PET-MAD-S 1.6+D3(BJ) (machine-learned potential) predicts that Mg$_2$ZnS$_2$Se in No. 36 has a volume of 22.4 Å³/atom.
PBEsol gives SrAuBi in P-6m2 a volume of 29.7 Å³/atom. In the lab, SrAuBi (P63/mmc) shows a volume of 28.80 Å³/atom (diffraction).